Calculated properties

Task: estimate the PBEsol result for Ir2Mg6Rh (P-3m1).
Answer: density of states N(E) averaged over approximately EF ± 0.2 eV 0.335 states/eV per atom, GH 47.63 GPa, Hill-averaged Young's modulus 122.4 GPa, C11 181.9 GPa, C12 76.98 GPa and C13 40.52 GPa

Q: What does PBEsol give for LiNbRhTl (F-43m)?
A: The direction-averaged hole mass mh (harmonic mean) is 0.299 mₑ, the GH is 57.71 GPa, the Hill-averaged Young's modulus is 153.5 GPa, the C11 is 198.8 GPa and the C12 is 126.9 GPa.

Q: What does r2SCAN give for HfO4Zr (Pc) ((001) biaxial strain, ε = -1%)?
A: The cell length a is 5.028 angstrom, the cell parameter along the b axis is 5.001 angstrom, the unit-cell parameter c is 5.302 angstrom, the mass density is 8.313 g/cm3, the average nearest-neighbor distance is 2.055 angstrom and the shortest bond length from Zr to its first coordination sphere is 2.025 angstrom.

Task: estimate the r2SCAN result for rutile O2Sn (P42/mnm) ((100) biaxial strain, ε = -1%).
Answer: energy relative to the unstrained structure 2.399 meV/atom and mean in-plane stress σ∥ (positive = tensile) -2.921 GPa

Task: estimate the PBEsol result for Al2Ga2P3Sb (R3m) (remark: without LO-TO splitting).
Answer: highest phonon wavenumber at q = 0 (without LO–TO splitting) 434 cm-1

Task: estimate the r2SCAN result for GeN4SiZn2 (I-4) ((001)-plane biaxial strain: -3%, cell clamped out of plane).
Answer: average nearest-neighbor distance 1.802 angstrom, shortest bond length from Zn to its first coordination sphere 1.983 angstrom and maximum first-shell Zn–neighbour separation r_max 1.990 angstrom

Q: What does LDA give for B2MoRe (Amm2)?
A: The formation energy per atom is -0.38 eV atom⁻¹.

Q: What does rVV10 give for Y2ScInN4 (Cmmm) (-3% uniaxial strain along [010])?
A: The energy relative to the unstrained structure is 9.112 meV/atom and the σ (uniaxial, tension positive) is -7.135 GPa.

Task: estimate the PET-OMat-S (machine-learned potential) result for Pt3Pd3Ag3CdIn2 (Cmm2).
Answer: formation energy per atom -0.27 eV atom⁻¹

Task: estimate the optPBE-vdW result for CLa (I4/mmm).
Answer: formation energy per atom 0.12 eV atom⁻¹

In experiments on AlN (F-43m), the highest zone-centre phonon is 646 cm⁻¹ (film, infrared spectroscopic ellipsometry).
Task: estimate the r2SCAN result for AlN (R3m) (under 7.5 GPa) (remark: without LO-TO splitting).
Answer: highest phonon wavenumber at q = 0 (without LO–TO splitting) 906 cm-1

Task: estimate the PET-OMat-S (machine-learned potential) result for AlInN2 (R-3m) (under 3 GPa).
Answer: lattice thermal conductivity (κxx + κyy + κzz)/3 at 300 K 10.02 W/m-K, lattice thermal conductivity κ⊥ (normal to c) at 300 K 9.996 W/m-K, lattice thermal conductivity κL along c at 300 K 10.07 W/m-K and directionally averaged lattice thermal conductivity at 300 K without isotope scattering 10.03 W/m-K